First-principles data

1. LuCoC2 in Amm2: revPBE magnetization M 0.00 Bohr magnetons per atom
2. palladium(II) iodate in Pbca: HSE06 hybrid DFT computed Eg^dir 3.21 eV
3. B2 LuPd: MS2 magnetization M 0.00 Bohr magnetons per atom
4. antimony selenide iodide in Pnma: RPBE (remark: it relaxed far from the starting structure) unit cell dimension a 11.689 Å, b 4.296 Å, lattice parameter c 12.221 Å; vs experiment: a = 8.698, b = 4.127, c = 10.412 Å (structure determination, on the paper's own axes)
5. Th3P4-type La3S4: r2SCAN meta-GGA bulk modulus B 79 GPa; vs experiment: bulk modulus 71.3 GPa (experimental value quoted in Table 1)
6. PbO-type ferrous telluride: vdW-DF-cx site-resolved spin magnetic moment of Fe 2.09 μB; vs experiment: ordered moment 2 μB (for Fe)
7. alpha-gallium monotelluride: BEEF-vdW (remark: without LO-TO splitting) ω_max(Γ) 262 cm-1; vs experiment: highest zone-centre phonon 283 cm⁻¹ (monoclinic layered, single crystal, 300 K, micro-Raman)
8. BiMn2O5 in Pbam: AM05 (remark: in its own antiferromagnetic order) magnetization M 0.00 Bohr magnetons per atom
9. wüstite (iron monoxide), structure from r2SCAN with a Hubbard U correction: r2SCAN0 computed Eg^dir 3.76 eV
10. alpha-stannous selenide in Pnma: vdW-DF2 unit cell dimension a 12.537 Å, b 4.323 Å, lattice parameter c 4.902 Å; vs experiment: a = 11.48, b = 4.15, c = 4.43 Å (orthorhombic Pnma layered, ceramic, 300 K, Pnma setting, XRD, on the paper's own axes)
11. pyrite FeS2 in Pa-3: vdW-DF2 bulk modulus B 113 GPa; vs experiment: bulk modulus 147.4 GPa (pyrite, isotropic polycrystalline average)
12. eskolaite (chromium sesquioxide): HSEsol (remark: the highest of several in any direction) longitudinal-optical (LO) phonon frequency at the Brillouin zone center 769 cm-1